PET-OMat-S (machine-learned potential) run on TiPd5 (F-43m) finished: lowest optical-branch frequency at the BZ center (negative for an imaginary mode) = -67.15 cm⁻¹
PET-OMAD-S (machine-learned potential) run on AlBAs2 (R3m), +1.5% uniaxial strain along [0001] finished: lowest optical-branch frequency at the BZ center (negative for an imaginary mode) = 93.36 cm⁻¹
BLYP run on ordered Ba0.5Sr0.5ZrO3 (Amm2) finished: electron effective mass = 0.55 mₑ
DFT (PBEsol) run on YTaO4 (P-4m2), at 1.5 GPa finished: unit-cell edge length a = 3.548 Å, c = 5.300 Å, density ρ = 8.312 g/cm³, mean nearest-neighbor separation = 2.096 Å, shortest Ta–X distance (X in the first shell) = 2.024 Å, longest Ta bond length in the first coordination shell = 2.261 Å; vs expt.: YTaO4 (phase not stated) at ambient pressure: density = 7.5 g/cm³ (Nb-activated phosphor)
GFN1-xTB (tight binding) run on GeSi5C6 (P3m1), on the lattice of SnSi5C6 finished: electron effective mass = 0.43 mₑ
DFT (PBEsol) run on GaAl5N3As3 (P3m1) finished: incompressibility = 103 GPa
DFT (PBEsol) run on Li2PbSi (P63/mmc), at 2 GPa finished: average volume per atom = 20.5 Å^3/atom
GW (G₀W₀@PBEsol) run on zinc-blende CdSe finished: calculated smallest direct gap = 1.215 eV; vs expt.: band gap = 1.7 eV (zincblende, 300 K)
DFT (PBEsol) run on ordered Si0.5Ge0.25Sn0.25 (P3m1), +0.8% uniaxial strain along [11-20] finished: average volume per atom = 24.1 Å^3/atom
PET-OMat-S (machine-learned potential) run on 2H-CuInO2 finished: average volume per atom = 14.2 Å^3/atom; vs expt.: CuInO2 (R-3m): volume = 13.60 Å³/atom (diffraction)
AM05 run on VTaO4 (P-4m2) (remark: doubtful: it includes the strain energy of another functional's geometry) finished: E_f = -2.47 eV/atom
DFT (PBEsol) run on anti-CdI2-type Ti2O finished: average volume per atom = 11.9 Å^3/atom